Computed values

Pb3Zn2SeTe4 (space group R3m, #160) (at the lattice parameters of Hg3Zn2SeTe4) was studied in HISS+SOC, where its theoretical E_gap equals 0.38 eV.

Within HSE06, the magnesium cadmium zinc oxide Mg2CdZnO4 (space group P-4m2, #115) (uniaxially strained by +1% along [001]) is found to have a theoretical E_gap of 2.91 eV.

Within DD-r2SCANH, the silver cadmium gallium telluride AgCd2GaTe4 (space group I-42m, #121) is found to have a theoretical E_gap of 1.53 eV.

the palladium silver oxide PdAgO2 (space group Pmna, #53) was studied in HSE06 (remark: doubtful: a missing or small moment may come from starting with too little spin, or none), where its theoretical E_gap equals 0.00 eV.

Within rVV10, TiZr2Se3S3 (space group P1) (on the lattice of HfZr2Se3S3) is found to have a theoretical E_gap of 0.30 eV.

In2GaBBi2Sb2 (space group Pmm2, #25) was studied in HSE06, where its theoretical E_gap equals 0.00 eV.

Within QSGW, ordered Ga0.5Al0.5N (space group P-4m2, #115) (remark: doubtful: the differences between the cells may be largely numerical noise or rounding) is found to have a theoretical E_gap of 5.04 eV.

Within HSE06, the rubidium lutetium silver chloride Rb2LuAgCl6 (space group Fm-3m, #225) is found to have a theoretical E_gap of 5.06 eV.

Co2PdSn4 intermetallic (space group R-3m, #166) ((0001) in-plane biaxial strain of +2.25%) was studied in MGGAC, where its theoretical E_gap equals 0.00 eV.

Y5InN6 (space group P2/m) (+2.4% biaxial strain in the (010) plane, other dimensions held) was studied in GW (G0W0@r2SCAN), where its theoretical E_gap equals 1.31 eV.

Within B1WC, the magnesium zinc oxide MgZn2O3 (space group I4/mmm, #139) ((001) in-plane biaxial strain of -0.8%) is found to have a theoretical E_gap of 3.06 eV. In experiments on MgZn2O3 (alloy, P63mc), the band gap is 3.99 eV (film, optical transmission).

Within AM05, Cu2CdSnSeTe3 (space group Cm, #8) (uniaxially strained by -3% along [010]) is found to have a theoretical E_gap of 0.00 eV.

Within LDA, B5P2AsBi2 (space group C2) (at 10 GPa) is found to have a theoretical E_gap of 0.97 eV.

calcium hexafluoroplumbate(IV) (space group Fm-3m, #225) (pressurized to 4 GPa) was studied in r2SCANh, where its theoretical E_gap equals 5.97 eV.

BaSrCdMoO6 (space group F-43m) was studied in HSE06, where its theoretical E_gap equals 3.73 eV.

Within HSE06, InHCl (space group I4/mmm, #139) (pressurized to 4 GPa) is found to have a theoretical E_gap of 2.99 eV.

zircon-type lutetium(III) phosphate (space group I41/amd, #141) was studied in PBEsol, where its theoretical E_gap equals 5.98 eV. Experiment gives it an optical gap of 8.6 eV (host exciton creation energy).

ZrTi2O6 (space group Cm) was studied in r2SCANh, where its theoretical E_gap equals 4.35 eV.

Within HSE06, AgPS (space group Pnma) (+1.2% biaxial strain in the (001) plane) is found to have a theoretical E_gap of 0.83 eV.

the magnesium hafnium nitride MgHfN2 (space group R-3m, #166) was studied in HSE06, where its theoretical E_gap equals 2.22 eV.

Within LDA, CdZn3S2Te2 (space group R3m, #160) is found to have a theoretical E_gap of 0.00 eV.

Within HSE12, Pb4Hg2Se4TeS (space group Cm, #8) (at the lattice parameters of Cd4Hg2Se4TeS) is found to have a theoretical E_gap of 0.81 eV.

Within LDA, the titanium phosphide TiP4 (space group C2/m, #12) (at the lattice parameters of VP4) is found to have a theoretical E_gap of 0.00 eV.

Within LDA, the scandium rhodium silicide ScRh2Si2 (space group Fmmm, #69) is found to have a theoretical E_gap of 0.00 eV.